DFT results

Fe3Co2Mn (space group P4/mmm), -1% biaxial strain in the (001) plane
functional: GGA-PBE
calculated band gap: 0.00 eV

intermetallic CaAg₄Bi₂ (space group R3̄m, no. 166)
functional: MACE-MPA-0 (machine-learned potential)
volume: 23.8 Å³/atom

Ag₂FeCrF₇ (silver iron chromium fluoride) (space group Imma, no. 74)
functional: PBE+U
enthalpy of formation: -2.27 eV/atom

cubic potassium antimonide, pressure: 3 GPa
functional: LDA
volume: 30.1 Å³/atom
experiment: K3Sb (Fm-3m) at ambient pressure: volume = 38.29 Å³/atom (diffraction)

Li6SiCrO8 (space group Pm)
functional: GGA-PBE
remark: doubtful
ρ: 2.450 g/cc
average nearest-neighbor distance ⟨dNN⟩: 1.747 Å
a-axis lattice constant: 4.998 Å
lattice constant b: 6.264 Å
lattice parameter c: 5.405 Å
∠(a, c) of the conventional cell: 90.00 °

ordered InP₀.₂₅Sb₀.₇₅ (space group Pmm2, no. 25)
functional: PET-OMAD-S (machine-learned potential)
volume: 32.0 Å³/atom

CdZn3STe3 (space group Pmm2)
functional: PET-MAD-S 1.6 (machine-learned potential)
G_VRH: 22.17 GPa
aggregate Young's modulus Y (VRH): 57.67 GPa
ν (Hill average): 0.300
polycrystalline longitudinal sound velocity: 3.771 km/s
speed of sound (shear waves, polycrystal): 2.014 km/s
Debye temperature (elastic): 222.0 K

1T-TaSe2 (space group P-3m1), -2% biaxial strain in the (0001) plane
functional: r2SCAN+rVV10
lowest zone-center optical phonon frequency (negative if imaginary): 153.6 1/cm

intermetallic Mo₆IrPt (space group Pm3̄, no. 200)
functional: MACE-MPA-0 (machine-learned potential)
G_VRH: 73.26 GPa
aggregate Young's modulus Y (VRH): 203.0 GPa
elastic tensor component C11: 441.5 GPa
elastic tensor component C12: 221.3 GPa
elastic tensor component C44: 55.47 GPa
ν (Hill average): 0.385

B2 FeCo
functional: r²SCAN
average DOS within approximately ±0.2 eV of the Fermi level: 0.377 states/eV per atom
Fermi velocity averaged over the Fermi surface: 6.254 10⁵ m/s
spin polarization near the Fermi level: -32.31 %
largest single-site spin moment (m_max): 2.991 μ_B
experiment: ordered moment = 2.8 μB (for Fe, ordered alloy, approximate, neutron diffraction and magnetization)

silicon nitride (space group Fd3̄m, no. 227), lattice fixed to that of Ge₃N₄
functional: GGA-PBE
average nearest-neighbor distance ⟨dNN⟩: 1.952 Å
mean distance between the Si site and its first-shell neighbors: 1.987 Å

cubic hafnium oxide (space group Fm3̄m, no. 225)
functional: AM05
volume: 10.6 Å³/atom
experiment: volume = 11.15 Å³/atom (diffraction)